Formula & Space group & Case & Functional & Volume [Å³/atom] & measured \\
\hline
C5H11PN2F4 & P-1 & - & r2SCAN+rVV10 & 8 & volume = 8.93 Å³/atom (173 K, diffraction) \\
Y3N2 & R-3m, no. 166 & - & r2SCAN meta-GGA & 19 & - \\
Tl & P63/mmc & no spin & r2SCAN meta-GGA & 30 & Tl (P63/mmc): volume = 28.04 Å³/atom (5 K, diffraction) \\
KGa3 & I-4m2 & - & r2SCAN meta-GGA & 24 & volume = 24.30 Å³/atom (diffraction) \\